According to HSE06@PBE, Te2MoO9 (P-3m1) (at 10 GPa) has a calculated band gap of 2.4 eV. At the LDA level, lanthanum oxytelluride (I4/mmm) (-2% biaxial strain in the (001) plane) shows a calculated band gap of 1.9 eV. According to LDA, InGa4Sb5 (R3m) (-1% uniaxial strain along [0001]) has a calculated band gap of 0.0 eV. According to PBE, TaNb2N3 (R32) (-3% biaxial strain in the (0001) plane) has a calculated band gap of 0.0 eV. At the PBEsol level, TiSi3O8 (C2) shows a calculated band gap of 4.4 eV. According to HSE06+D3(BJ)-ATM, silica (C2) has a calculated band gap of 7.4 eV. When SiO2 (phase not stated) is measured, the band gap is 9.0 eV (indirect). At the PW91 level, Ba2TiPbO6 (P4/mmm) (at 2.5 GPa) shows a calculated band gap of 0.0 eV. At the r²SCAN level, Pt4In5Ga3 (P-43m) shows a calculated band gap of 0.0 eV. At the WC level, La2F3Br3 (P-6) shows a calculated band gap of 3.6 eV. At the r²SCAN level, Pb5C4Ge (R3m) (at 0.5 GPa) shows a calculated band gap of 0.0 eV. According to PBEsol, VSi3C4 (P3m1) has a calculated band gap of 0.0 eV. According to SCAN, Pt6AgIn (P4/mmm) has a calculated band gap of 0.0 eV. At the PBE+D3 level, rock-salt indium nitride (Fm-3m) (started as Cmcm) shows a calculated band gap of 0.0 eV. Measurements on InN (P63mc) find a band gap of 0.67 eV (direct). According to LDA, In2Ga2AlSb5 (F222) has a calculated band gap of 0.0 eV. At the optB86b-vdW level, WMoS2Se2 (P3m1) (-4.5% biaxial strain in the (0001) plane) shows a calculated band gap of 0.9 eV. Measurements on WMoS2Se2 (alloy, P63/mmc) find an optical gap of 1.74 eV (nanostructure, UV-Vis absorbance). According to GW (G0W0 from LDA), wurtzite beryllium oxide (+2.4% biaxial strain in the (10-10) plane) has a calculated band gap of 10.1 eV. Measurements on unstrained BeO (P63mc) find a band gap of 10.6 eV.